Rb3AuSn4 (space group Imm2, #44) by r2SCAN+rVV10 => volume 39 Å³ per atom
Zn2Al3Sb3Se2 (space group R3m, #160) by hybrid DFT (HSE06) => volume 27 Å³ per atom
Mg3Hg2In (space group Pmma, #51) by DFT-PBEsol => volume 21 Å³ per atom
RbSrSb (space group Pnma, #62) by HSE06+D3 => volume 39 Å³ per atom
Ca2Pd2Ga (space group C2/c, #15) by DFT (r2SCAN) => volume 21 Å³ per atom
LaAcAl2O6 (space group Fm-3m, #225) by DFT (r2SCAN) => volume 11 Å³ per atom
SrGa2Se4 (space group Cccm, #66) by DFT (r2SCAN) => volume 27 Å³ per atom
Ti2O3S (space group C2/m) by DFT (r2SCAN) => volume 14 Å³ per atom
InSnSbO6 (space group Cm, #8) by hybrid DFT (HSE06) => volume 13 Å³ per atom
NaBO2 (space group P21/c) by DFT (r2SCAN) => volume 11 Å³ per atom [experimental value: NaBO2 (R-3c): volume 11.08 Å³/atom (diffraction)]
CaTlP (space group P6_3/mmc, #194) by r2SCAN+rVV10 => volume 24 Å³ per atom
TaNi2TeSe (space group Pnma, #62) by r2SCAN+rVV10 => volume 18 Å³ per atom
Li3Zn3Sb2As (space group Imm2) by hybrid DFT (HSE06) => volume 20 Å³ per atom
GeF3 (space group P2_1/m, #11) by PBE0 => volume 17 Å³ per atom
ordered K1.5Na1.5HTe (space group R-3m, #166) by DFT (r2SCAN) => volume 26 Å³ per atom
ordered Hf0.5Zr0.5Se0.5S2.5 (space group Pm, #6) by r2SCAN+rVV10 => volume 21 Å³ per atom
Ho2Ni2AlB6 (space group Cmmm) by DFT (r2SCAN) => volume 11 Å³ per atom
Y2Pt4CdIn (space group P4/mmm, #123) by DFT (r2SCAN) => volume 19 Å³ per atom
Pt3Te2 (space group R-3m, #166) by vdW-DF-cx => volume 21 Å³ per atom
Ag2Se (space group P63/mmc) by r2SCAN+rVV10 => volume 22 Å³ per atom [experimental value: Ag2Se (P212121): volume 19.80 Å³/atom (diffraction)]
VMo2B4 (space group Immm) by DFT (r2SCAN) => volume 9 Å³ per atom
LaRu2P2 (space group I4/mmm, #139) by DFT (r2SCAN) => volume 18 Å³ per atom
CdSnP2 chalcopyrite by hybrid DFT (HSE06) => volume 25 Å³ per atom
SrRh2Pb (space group Fm-3m) by DFT (r2SCAN) => volume 20 Å³ per atom